Calculated properties

formula	symmetry	case	expt.	functional	result
Na₂ZnGeO₄	No. 7	-	volume 13.26 Å³/atom (diffraction)	r2SCAN meta-GGA	volume 13.2 Å³/atom
LuHgIn	No. 186	-	-	r2SCAN, with independent particles	film extinction coefficient at 365 nm 3.47; film RI at 365 nm 2.68
LuZnGaO4	P2/m	(001) surface	-	r2SCAN meta-GGA	ionisation energy 6.67 eV
Nb₃Mo₃Al₂	No. 155	-	-	revTPSS	formation enthalpy -0.22 eV/atom